Simulation summary

- half-Heusler TiPtSn, at a temperature of 300 K: r2SCAN median free path ℓ of the phonons that carry heat 140 nm, median vg of heat-carrying phonons 2.4 km/s, median phonon lifetime (heat-carrying modes) 48 ps
- rhombohedral MgZn₂WO₆ [#146]: r2SCAN (remark: signs depend on the cell's orientation) second-order non-linear optical coefficient d11 2.00 pm/V, second-order non-linear optical coefficient d22 1.80 pm/V, second-order non-linear optical coefficient d31 1.54 pm/V, second-order non-linear optical coefficient d33 -0.20 pm/V
- monoclinic ZrCl₄ [#13], holes: HSE06 with spin–orbit coupling thermopower at 600 K for a doping level of 1e+18 cm⁻³ 776 μV/K, thermopower at 600 K for a doping level of 1e+19 cm⁻³ 577 μV/K, thermopower at 600 K for a doping level of 1e+20 cm⁻³ 380 μV/K, thermopower at 600 K for a doping level of 1e+21 cm⁻³ 188 μV/K
- Cd4Te3S [Pmm2], at 300 K: r2SCAN+rVV10 phonon thermal conductivity in the a direction inside one 100 nm grain 1.9 W/(m·K), intragranular κ_lat along the b axis (grain size 100 nm) 1.6 W/(m·K), single-grain lattice thermal conductivity κl (c axis, 100 nm grain) 1.4 W/(m·K)
- trigonal AlSiAsS [#156], at a temperature of 600 K: r2SCAN+rVV10 50% thermal conductivity accumulation frequency 70 cm-1, 90% thermal conductivity accumulation frequency 138 cm-1
- tetragonal LuZnSn₂ [#129]: r2SCAN Drude plasma frequency in the a direction 6.1 eV, plasma frequency ωp along c 4.4 eV
- forsterite (Mg2SiO4) [Pnma], at 600 K: r2SCAN median free path ℓ of the phonons that carry heat 11 nm, median vg of heat-carrying phonons 4.8 km/s, median phonon lifetime (heat-carrying modes) 2.1 ps
- monoclinic NiTi₂O₂(PO₄)₂ [#14], at a temperature of 300 K: r2SCAN+U 50% thermal conductivity accumulation frequency 75 cm-1, 90% thermal conductivity accumulation frequency 210 cm-1
- orthorhombic Na₂AgAs [#63], holes: r2SCAN with spin–orbit coupling (remark: The undoped crystal's own electrons and holes change the coefficient by 10 μV/K or more up to 10¹⁸ per cm³ at 900 K, and the second set's often at heavier doping and lower temperature too. Those values hang on the gap, and on giving electrons and holes the same relaxation time. r2SCAN usually makes a gap too narrow. HSE06 gives these bands a gap of 1.22 eV) thermopower at 600 K for a doping level of 1e+18 cm⁻³ 657 μV/K, thermopower at 600 K for a doping level of 1e+19 cm⁻³ 459 μV/K, thermopower at 600 K for a doping level of 1e+20 cm⁻³ 266 μV/K, thermopower at 600 K for a doping level of 1e+21 cm⁻³ 101 μV/K
- tetragonal Cd₂SeS [#122]: r2SCAN and r2SCAN+rVV10 ordinary refractive index 2.446, nc 2.451 [lab value: Cd2SeS (alloy, P63mc): refractive index = 2.35 (film, transmission)]
- monoclinic InAl₂P₃ [#9]: r2SCAN root mean square displacement (RMSD) of In along the crystallographic a axis at 298 K 0.093 angstrom, rms displacement of In along the b axis at 298 K 0.093 angstrom, u_rms,∥c(In, 298 K) 0.095 angstrom, root mean square displacement (RMSD) of Al along the crystallographic a axis at 298 K 0.087 angstrom, rms displacement of Al along the b axis at 298 K 0.087 angstrom, u_rms,∥c(Al, 298 K) 0.088 angstrom
- rhodonite (MnSiO₃): r2SCAN+U root-mean-square displacement of Mn along one axis at 0 K 0.046 angstrom, root-mean-square displacement of Si along one axis at 0 K 0.042 angstrom, root-mean-square displacement of O along one axis at 0 K 0.058 angstrom